Computed values

Compound, Symmetry, System, lab value, Method, Remark, Result
SrCu, Pm-3m, -, -, DFT (LDA), doubtful: it includes the strain energy of another functional's geometry, total energy with respect to the P63/mmc structure 164.1 meV/atom
BaSn3S4, Cmmm, with the lattice vectors of BaPb3S4, -, DFT-r2SCAN, -, GH 24.97 GPa; Hill Young's modulus EH 63.14 GPa; Poisson's ratio (Hill) 0.264; longitudinal wave velocity of the polycrystalline aggregate 4.128 km/s; polycrystalline transverse sound velocity 2.337 km/s
ordered Ti2Zn0.5Cd0.5, Pmmn, -, -, DFT-r2SCAN, -, bulk modulus B 103 GPa
Ni6Al5Si, Cmmm, -, -, SevenNet-l3i5 (machine-learned potential), -, atomic volume 11.9 Å3/atom
Hf2Ga3, Cmcm, -, -, DFT-PBEsol, -, maximum first-shell bond length around hafnium 3.091 Å
CaRhF6, R-3m, -, -, AM05, doubtful: the smearing may have much effect on the result, net magnetic moment μ 0.11 μ_B/atom
ScNbO4, Cmmm, -1.6% [100] uniaxial strain, "unstrained ScNbO4 (monoclinic wolframite-type, P2/c): band gap = 4.8 eV (powder, UV-vis diffuse reflectance)", evGW0@r²SCAN, -, calculated minimum vertical band gap 3.990 eV
FeCo2InN, P4/mmm, -, -, DFT-r2SCAN, -, net magnetic moment μ 0.87 μ_B/atom
Li2Ta2SeTe3, P3m1, at 1 GPa, -, TASK, doubtful, hole eff. mass (directional harmonic avg.) 0.679 m₀
Zr4Ni5Au3Sn4, P-43m, -, -, PET-OMat-S (machine-learned potential), -, lowest ω_opt(Γ) (< 0 if imaginary) -42.37 cm-1
Co5Pd2Ni5, C2/m, (010)-plane biaxial strain: -1%, -, PET-OMat-S (machine-learned potential), -, atomic volume 11.5 Å3/atom
LuCuZnAs2, P3m1, -, -, DFT-PBEsol, -, atomic volume 18.4 Å3/atom
Rh8Ag, I4/mmm, -, -, DFT-r2SCAN, -, mass density 11.94 g/cm3; nearest-neighbor distance averaged over all atoms 2.618 Å; lattice constant a 9.825 Å; c-axis length 2.683 Å; mean distance between the rhodium site and the 10 closest atoms 2.672 Å
1T-Lu2CCl2, -, -, -, HSE06+D3(BJ), -, calculated bandgap 1.62 eV
As2O3, R3m, -, "As4O6 (monoclinic, P21/c): formation enthalpy = -312.8 kcal/mol, or -1.356 eV/atom (298 K)", RPA@r²SCAN, -, formation energy -1.29 eV atom⁻¹
CrMnPt6, P4/mmm, (110)-plane biaxial strain: -1%, -, DFT-r2SCAN, -, atomic volume 14.8 Å3/atom
Rb5AgO2Te, P4/mmm, -, -, DFT-PBEsol, -, atomic volume 33.3 Å3/atom
MnRhIr6, Fmmm, -, -, GAM, -, net magnetic moment μ 0.37 μ_B/atom
A15 V3Ir, -, -, volume = 13.70 Å³/atom (diffraction), PET-MAD-S 1.6 (machine-learned potential), -, atomic volume 13.4 Å3/atom
NdOAt, P4/nmm, -, -, LDA+U, -, largest on-site spin moment 2.953 μB
Sc3NiCu2Al3, P-62m, -, -, DFT-PBEsol, -, DOS within ~0.2 eV of EF 0.567 states/eV per atom
SnAt2, R-3m, -, -, DFT (LDA), -, formation energy -0.54 eV atom⁻¹
TaAs, P-62m, -, -, SCAN, -, atomic volume 19.5 Å3/atom
LuScC3N6, Cm, -, -, PBE0, -, calculated minimum vertical band gap 4.235 eV; median energy of optical excitations 8.815 eV